Task: estimate the TPSS result for ordered Sn₀.₅Si₀.₅O₂ (space group P2₁/c) (+2% uniaxial strain along [100]).
Answer: harmonic mean of the directional hole effective masses 1.440 m0, energy relative to the unstrained structure 2.810 meV per atom and longitudinal stress in uniaxial tension (+) or compression (−) 4.774 GPa

Q: What does PBE+D3(BJ) give for In3GaSe4 (space group P3m1)?
A: The harmonic mean of the directional hole effective masses is 0.121 m0, the Voigt–Reuss–Hill shear modulus is 14.94 GPa, the E_VRH is 37.94 GPa, the elastic stiffness coefficient c11 is 67.47 GPa and the elastic stiffness coefficient c12 is 21.17 GPa.

Task: estimate the GFN1-xTB (tight binding) result for wurtzite InN (space group P6₃mc) (+1.5% uniaxial strain along [0001]) (remark: without LO-TO splitting).
Answer: maximum zone-center phonon frequency (no LO-TO splitting) 429 cm⁻¹
In the lab, InN (F-43m) shows a highest zone-centre phonon of 457 cm⁻¹ (film, Raman scattering).

Q: What does GFN1-xTB (tight binding) give for B20 CoSi (space group P2₁3)?
A: The compression modulus is 194 GPa.
Experimentally, CoSi (P213) has a bulk modulus of 207 GPa.

Q: What does PBE give for Pt5TlSi (space group P4/mmm)?
A: The DOS within ~0.2 eV of EF is 0.455 states/eV per atom.

Task: estimate the r2SCAN result for FeB-type HfSi (space group Pnma).
Answer: DOS within ~0.4 eV of EF 0.244 states/eV per atom

Task: estimate the rVV10 result for AgAl₂Co (space group P4/mmm).
Answer: volume per atom 14 Å^3/atom

Q: What does MACE-MPA-0+D3(BJ) (machine-learned potential) give for a two-dimensional crystal of GaSe (+1.2% biaxial strain in its plane)?
A: The energy relative to the unstrained structure is 2.575 meV per atom and the mean normal membrane stress (tension positive) is 1.076 N/m.

Task: estimate the r2SCANh result for FeGa₃ (space group P4₂/mnm) (on the lattice of OsGa3).
Answer: calculated bandgap energy 1.1 eV

Task: estimate the PET-OMat-S (machine-learned potential) result for SnGeO4 (space group Pmn21).
Answer: volume per atom 11 Å^3/atom

Task: estimate the r2SCAN+rVV10 result for AlN₄Sc₂Y (space group Cm) (+1.5% biaxial strain in the (100) plane, other dimensions held).
Answer: harmonic mean of the directional hole effective masses 0.472 m0

Task: estimate the LDA result for L21 AlRu₂Ti.
Answer: DOS within ~0.2 eV of EF 0.865 states/eV per atom and mean Fermi velocity ⟨vF⟩ 3.456 10⁵ m/s

Task: estimate the PET-MAD-S 1.6 (machine-learned potential) result for CO₂Ti₂ (space group I4̄m2) (+3% uniaxial strain along [100]).
Answer: energy relative to the unstrained structure 5.795 meV per atom and longitudinal stress in uniaxial tension (+) or compression (−) 4.700 GPa

Q: What does SevenNet-l3i5 (machine-learned potential) give for SbRuFe2O6 (space group R3)?
A: The frequency of the lowest Γ-point optical mode (negative values denote imaginary frequencies) is 130.8 cm⁻¹.

Q: What does PET-OMAD-S (machine-learned potential) give for Pb2Si4C3Ge3 (space group P3m1)?
A: The frequency of the lowest Γ-point optical mode (negative values denote imaginary frequencies) is 34.53 cm⁻¹.

Task: estimate the HSE06 result for a two-dimensional crystal of SeTeW.
Answer: calculated bandgap energy 1.8 eV